crystal & space group & case & functional & remark & result & measured \\
\hline
copper selenophosphate & Pmn2₁ & Ag substituting for Cu (site 1 of 2), on 1 of 12 sublattice sites & HSE06 hybrid DFT & - & calculated widest gap near the Fermi level 1.133 eV; calculated gap between filled and empty levels 1.133 eV & undoped Cu3PSe4 (Pmn21): band gap 1.35 eV (optical band gap) \\
Ta4Co3 & P6/mmm & neutral B interstitial, 28-atom cell, Co-rich & DFT-LDA & doubtful: it includes the strain energy of another functional's geometry & defect formation energy -0.08 eV & - \\
SrIr₂Ge₂ (strontium iridium germanide) & I4/mmm & - & r2SCAN-L & doubtful: it includes the strain energy of another functional's geometry & energy of formation -0.67 eV/atom & - \\
FrRb₄H₅ (francium rubidium hydride) & Immm & - & DFT (PBEsol) & - & mean electron mass 0.51 m_e & - \\
NbWS3Se & P21/m & - & rVV10 & - & bulk modulus 53 GPa & - \\
Pb3O4 & P42/mbc & As substituting for Pb (6-fold site), 1 in 12 & DFT-LDA & - & calculated widest gap near the Fermi level 0.479 eV; calculated gap between filled and empty levels 0.000 eV & undoped Pb3O4 (red lead, P42/mbc): band gap 2.14 eV \\
PbCd₅S₂Se₄ & Cm & neutral vacancy on the Cd sublattice (site 2 of 5), 36-atom supercell & r2SCAN meta-GGA & - & mean outward shift of the defect site's first shell of neighbours -0.368 Å; largest shift of a host atom 0.918 Å & - \\
Ga2Al3 & R-3m & - & r2SCAN+SOC & - & density of states within about 0.2 eV of the Fermi level 0.356 states/eV per atom & - \\
Hf₂Se₃ (hafnium selenide) & P2₁/m & - & r2SCAN meta-GGA & - & energy of formation -1.43 eV/atom & - \\
ordered Ga₀.₂Al₀.₈As₀.₈Sb₀.₂ & C2 & - & HSE06 hybrid DFT & - & calculated band gap 1.64 eV & - \\
Ga₂AlAs₃ (gallium aluminum arsenide) & C2 & - & rSCAN & doubtful: it includes the strain energy of another functional's geometry & energy of formation -0.52 eV/atom & - \\
Hf₃NiSi₃ (hafnium nickel silicide) & C2/m & Fe substituting for Ni, on 1 of 6 sublattice sites & HSE06 hybrid DFT & - & density of states within about 0.4 eV of the Fermi level 0.321 states/eV per atom & - \\
LaRh2NiGa4 & R-3m & - & DFT (PBEsol) & - & lowest optical phonon at the zone centre (negative if imaginary) 77.32 cm⁻¹ & - \\
TlMnSbI6 & P312 & (11-20) surface, 11.3 Å film & r2SCAN meta-GGA & - & electron affinity 4.13 eV & - \\
RbKPtTe₂ (rubidium potassium platinum telluride) & Imm2 & neutral vacancy on the Rb sublattice, 40-atom supercell & DFT-LDA & doubtful & net spin moment of the cell 0.002 μB; largest spin moment on one atom 0.001 μB & - \\
Hf-Zr-Ti-Ag compound Hf₃Zr₂TiAg₆ & Cmm2 & - & AM05 & - & calculated band gap 0.00 eV & - \\